Simulation summary

Crystal; Space group; Case; experiment; Theory; Remark; Result
CuTa16Mo7O48; C2/m, no. 12; -; -; r²SCAN+U; -; cell volume per atom 11.9 Å3/atom
GaAsO4; Pna21, no. 33; -; -; DFT-HSE06; -; calculated bandgap energy 5.63 eV
ZrMo3N6; P63/mcm, no. 193; -; -; DFT-r2SCAN; -; "modulus of elasticity in shear 139 GPa; Young's modulus (Y) 361 GPa"
cubic In2Ge2O7; -; -; In2Ge2O7 (C2/m): band gap 4.43 eV; DFT-HSE06; -; calculated minimum vertical gap between the valence and conduction bands 3.12 eV
CdSc7In8Te16; C2/m, no. 12; -; -; r²SCAN+rVV10; -; calculated bandgap energy 0.00 eV
Mg2Pt4Ge; P4/mmm, no. 123; (001) facet, differently terminated; -; DFT-r2SCAN; -; specific surface energy 1.28 J/m2
Th7N8; Fm-3m, no. 225; -; -; DFT-r2SCAN; -; "volumetric mass density 10.53 g/cc; cohesive energy (E_coh) 6.92 eV per atom; density of states at the Fermi energy 0.325 per eV per atom"
Mg11RuW12O48; P2, no. 3; -; -; r²SCANh; the magnetic order is undecided; "maximum local moment m_max 0.98 Bohr magnetons; magnetisation μ0M 0.00 T; min(E_non-FM) − EFM -20 meV per magnetic atom"
Na2Mg2Zr4Ru3; I4/mmm, no. 139; -; -; DFT-r2SCAN; -; cell volume per atom 21.6 Å3/atom
AgPbRu2O7; Imma; (101) surface; -; DFT-r2SCAN; -; specific surface energy 0.98 J/m2
tetragonal AgI; P4/nmm; -; AgI (P6mm): volume 34.45 Å³/atom (diffraction); HSE06+D3; -; cell volume per atom 29.3 Å3/atom
RhSe2; Pnma, no. 62; -; -; DFT-r2SCAN; -; net spin moment 0.00 μB/atom
CsTlZnB2O5; P1, no. 1; -; -; DFT-HSE06; -; calculated minimum vertical gap between the valence and conduction bands 4.90 eV
Y2CoIn; Cmcm, no. 63; -; -; DFT-r2SCAN; -; formation energy from the elements -0.36 eV per atom
BiCoTeO6; P-31c, no. 163; -; -; DFT-r2SCAN; -; net spin moment 0.00 μB/atom
Rb2CdZn5O7; Pmn21; -; -; r²SCAN+rVV10; -; "modulus of elasticity in shear 39 GPa; Young's modulus (Y) 103 GPa"